Calculated properties

crystal	space group	system	experimental value	theory	V/N [Å³ per atom]
orthorhombic ordered W0.5Mo0.5C	Imm2	-	-	DFT-PBEsol	10.2
Mo	Im-3m	at 2.5 GPa	Mo (Im-3m) at ambient pressure: volume = 15.57 Å³/atom (diffraction)	DFT-PBEsol	15.2
NaInF2	R-3m	-	-	DFT-r2SCAN	14.8
hcp Y	P6_3/mmc	at 4 GPa	Y (P63/mmc) at ambient pressure: volume = 33.18 Å³/atom (diffraction)	DFT-PBEsol	28.7
cubic ZnTe	-	-1% (001) biaxial strain	unstrained ZnTe (F-43m): volume = 28.22 Å³/atom (diffraction)	LAK	29.7
ThCr2Si2-type BaPd2As2	I4/mmm	-	-	optB86b-vdW	21.2
trigonal WAlC2	P3m1	-	-	DFT-PBEsol	12.5
tetragonal WVN	P4/nmm	-	-	PET-OMAD-S (machine-learned potential)	10.9
cubic WNb	Pm-3m	-	-	DFT-PBEsol	16.5
rock-salt GeS	Fm-3m	-	GeS (Pnma): volume = 20.48 Å³/atom (diffraction)	rSCAN	19.5
tetragonal Co2ZrSi2	I4/mmm	-	-	PET-OMAD-S (machine-learned potential)	13.1
B11 ZrAg	P4/nmm	at 9 GPa	ZrAg (P4/nmm) at ambient pressure: volume = 19.85 Å³/atom (diffraction)	DFT-r2SCAN	18.7
tetragonal MgH2	-	at 2.5 GPa	MgH2 (P42/mnm) at ambient pressure: volume = 10.27 Å³/atom (diffraction)	PW91	9.7
CdZn2Sb2	P-3m1	-	-	PET-OMAD-S (machine-learned potential)	23.3
tetragonal ordered In0.5Ga0.5N	P-4m2	+2% (110) biaxial strain	-	DFT-PBE	14.0
orthorhombic AgAuS	Cmcm	-	-	DFT-PBEsol	19.9
AgAlTe2	I-42d	-	volume = 29.31 Å³/atom (diffraction)	DFT (LDA)	29.1
omega-Ti	-	+1% [1-100] uniaxial strain	unstrained Ti (P63/mmc): volume = 17.66 Å³/atom (diffraction)	DFT-PBEsol	16.5
cubic BAs	-	-	volume = 13.63 Å³/atom (diffraction)	PET-OMat-S (machine-learned potential)	14.0
γ-TiAl	P4/mmm	at 6 GPa	-	DFT-PBEsol	15.1
cubic diamond (C)	-	at 10 GPa	C (Fd-3m) at ambient pressure: volume = 5.67 Å³/atom (313 K, diffraction)	DFT-PBEsol	5.5
tetragonal CsBr2F	P4/mmm	-	-	AM05	33.7
cubic ordered Nb0.5Ta0.5Mo	Fm-3m	-	-	DFT-PBEsol	16.3
rock-salt KBr	Fm-3m	at 1.5 GPa	KBr (Fm-3m) at ambient pressure: volume = 35.69 Å³/atom (diffraction)	DFT-PBE	34.4
naquite (FeSi)	-	-	-	PET-OMAD-S (machine-learned potential)	10.7
trigonal ZrTaCN	P3m1	-	-	DFT-r2SCAN	11.6
perovskite MgCNi3	-	-1.2% (001) biaxial strain	-	revPBE	11.2
orthorhombic Ga2AlN3	Imm2	-	-	DFT-PBEsol	11.1
trigonal CdBeSSe	P3m1	-	-	DFT-PBEsol	20.5
hexagonal MoSb	P-6m2	-	-	DFT-r2SCAN	19.7
cubic LaH3	Fm-3m	-	-	SCAN	10.7
Pt	Fm-3m	-	volume = 15.08 Å³/atom (diffraction)	DFT-PBE	15.6